With LDA, we obtain for a substitutional Ga impurity at the Zn site (Ga_Zn) in Ba2ZnTe2F2 [P-4m2] (substituted fraction x = 1/4) a calculated widest gap near the Fermi level of 0.746 eV and a calculated gap between filled and empty levels of 0.000 eV. Calculations on a substitutional K impurity at the Hf site (K_Hf) in hafnium(IV) silicate [I4_1/amd] (substituted fraction x = 1/8) with DD-r2SCANH yield a calculated widest gap near the Fermi level of 6.539 eV, a calculated gap between filled and empty levels of 0.000 eV, a net spin moment of the cell of 3 μB and a largest spin moment on one atom of 0.315 μB. When undoped HfSiO4 (amorphous) is measured, the band gap is 6.0 eV. With PBEsol+U, we obtain for SiN2 [Pa-3] a calculated widest gap near the Fermi level of 5.079 eV and a calculated gap between filled and empty levels of 5.079 eV. Calculations on a substitutional Ga impurity at the Cu site (Ga_Cu) in a sheet of Cu2CrSe4 (substituted fraction x = 1/8) with r²SCAN yield a calculated widest gap near the Fermi level of 0.212 eV and a calculated gap between filled and empty levels of 0.212 eV. With RS-DDH, we obtain for a substitutional Ti impurity at the Ge site (Ti_Ge) in kesterite-type CZGeS (substituted fraction x = 1/4) a calculated widest gap near the Fermi level of 1.794 eV and a calculated gap between filled and empty levels of 1.794 eV. When undoped Cu2ZnGeS4 (I-4) is measured, the band gap is 2.11 eV (10 K, optical transmission). With HSE06, we obtain for Cd3S2Te [P6_3mc] a calculated widest gap near the Fermi level of 0.828 eV and a calculated gap between filled and empty levels of 0.828 eV. With LC-ωPBE, we obtain for a neutral O interstitial defect (O_i) in La3CrAlS7 [P6_3] (24-atom simulation cell) (remark: doubtful) a calculated widest gap near the Fermi level of 6.809 eV. With HSE06, we obtain for a substitutional Mo impurity at the Mg site (Mo_Mg) (4-fold site) in Mg3Nb6O11 [P-3m1] (substituted fraction x = 1/6) (remark: doubtful: the moment doesn't fit the electron count, so bands are partly filled on this k-mesh) a calculated widest gap near the Fermi level of 0.483 eV, a calculated gap between filled and empty levels of 0.000 eV, a net spin moment of the cell of 1.5 μB and a largest spin moment on one atom of 1.768 μB. With r²SCAN, we obtain for OII-hafnium(IV) oxide a calculated widest gap near the Fermi level of 3.873 eV and a calculated gap between filled and empty levels of 3.873 eV. In experiments on HfO2 (phase not stated), the band gap is 6.0 eV. Calculations on Rb2IrO2F4 [C2/m] with r2SCAN0 (remark: doubtful) yield a calculated widest gap near the Fermi level of 2.711 eV. With HSE06, we obtain for a substitutional Ti impurity at the In site (Ti_In) (site 2 of 5) in In5AlP2As4 [P3m1] (Ti doping level: 5%) (remark: doubtful) a calculated widest gap near the Fermi level of 0.972 eV. Calculations on ordered In0.5Ga0.5MnO3 [R3] with HSE06 (remark: doubtful) yield a calculated widest gap near the Fermi level of 1.417 eV.